We ran PBE+U on C2GdRh (P41) and found that its volume is 14.2 Å³/atom.
We ran r²SCAN on tetragonal perovskite strontium tin oxide ((100) in-plane biaxial strain of +3%) and found that its volume is 13.8 Å³/atom. As measured, unstrained SrSnO3 (Pnma) has a volume of 13.13 Å³/atom (diffraction).
When MnTaZr (Imma) is calculated with GGA-PBE, the volume is 17.4 Å³/atom.
We ran GGA-PBE on wurtzite indium monoantimonide (P63mc) and found that its volume is 36.5 Å³/atom. As measured, InSb (F-43m) has a volume of 33.98 Å³/atom (diffraction).
When F4NaP (Cmcm) is calculated with PBE+D3(BJ), the volume is 15.2 Å³/atom.
We ran EAM (force field) on purple plague (gold dialuminide) (under 1.5 GPa pressure) and found that its volume is 19.4 Å³/atom. Experimentally, AuAl2 (Fm-3m) at ambient pressure has a volume of 18.00 Å³/atom (diffraction).
We ran GGA-PBEsol on Ti4C3 (R3m) (+2% uniaxial strain along [0001]) and found that its volume is 11.5 Å³/atom.
When CoIr2Si6 (P-3m1) is calculated with GGA-PBEsol, the volume is 14.4 Å³/atom.
We ran PET-OMat-S (machine-learned potential) on Mn (elemental manganese) (Im-3m) (remark: not the ground state) and found that its volume is 11.3 Å³/atom. When Mn (I-43m) is measured, the volume is 12.21 Å³/atom (298 K, diffraction).
When BaCr4O12Sr3 (P1) is calculated with PBE+U, the volume is 11.9 Å³/atom.
When 1T-stannic selenide (P-3m1) ((0001) in-plane biaxial strain of +2%) is calculated with vdW-DF, the volume is 31.0 Å³/atom. In the lab, unstrained SnSe2 (P-3m1) shows a volume of 25.74 Å³/atom (diffraction).
When cubic SrTiO3 (Pm-3m) (-1.5% biaxial strain in the (111) plane) is calculated with GGA-PBE, the volume is 12.1 Å³/atom. Experiment gives unstrained SrTiO3 (Pm-3m) a volume of 11.91 Å³/atom (diffraction).